| crystal | symmetry | system | expt. | theory | result |
|---|---|---|---|---|---|
| CdZnS2 | P-4m2 | at 1.5 GPa | - | HSEsol | theoretical minimum direct band gap 2.531 eV |
| Bi2Te3-type In2Te3 | - | - | In2Te3 (F-43m): volume = 35.18 Å³/atom (diffraction) | DFT (LDA) | volume 29 A^3/atom |